Q: What does r²SCAN+SOC give for In₂Au₃PdCa₂ in P3m1 (P = 1 GPa)?
A: The mean atomic volume is 21.4 Å3/atom.

Task: estimate the rev-vdW-DF2 result for ordered In₀.₁₂₅Ga₀.₈₇₅Te₀.₃₇₅Se₀.₆₂₅ in P3m1 (under biaxial strain of +3% in the (0001) plane).
Answer: mean atomic volume 28.7 Å3/atom

Task: estimate the r²SCAN result for Mn₃Ge in Pm-3m (remark: doubtful).
Answer: mean atomic volume 13.5 Å3/atom

Task: estimate the GGA-PBEsol result for Li₂GeF₆ in P321.
Answer: mean atomic volume 10.5 Å3/atom
In the lab, it shows a volume of 10.48 Å³/atom (diffraction).

Q: What does GGA-PBEsol give for Cu₇Nb₆ in R-3m?
A: The mean atomic volume is 14.1 Å3/atom.

Task: estimate the MACE-MPA-0 (machine-learned potential) result for NiW₄ in I4/m (under biaxial strain of -2% in the (001) plane).
Answer: mean atomic volume 14.9 Å3/atom

Task: estimate the MACE-MPA-0 (machine-learned potential) result for LiFeSe2 in I-42d (remark: not the ground state).
Answer: mean atomic volume 22.9 Å3/atom

Q: What does GGA-PBEsol give for SnCdCu₂Se₄ in C2?
A: The mean atomic volume is 24.1 Å3/atom.
In the lab, SnCdCu2Se4 (I-42m) shows a volume of 24.26 Å³/atom (diffraction).

Task: estimate the HSE result for Sn₂Mn₂Lu in I4/mmm (remark: not the ground state).
Answer: mean atomic volume 23.0 Å3/atom

Q: What does GGA-PBEsol give for Sc₄Ca₂BaO₉ in R-3m?
A: The mean atomic volume is 13.7 Å3/atom.

Q: What does CHGNet 0.3.0 (machine-learned potential) give for BaV4O9 in Pmmn?
A: The mean atomic volume is 12.6 Å3/atom.
Experiment gives BaV4O9 (P2/c) a volume of 11.67 Å³/atom (150 K, diffraction).

Q: What does r²SCAN give for PtCoMg₄Ba₂ in Pm (remark: doubtful)?
A: The mean atomic volume is 27.3 Å3/atom.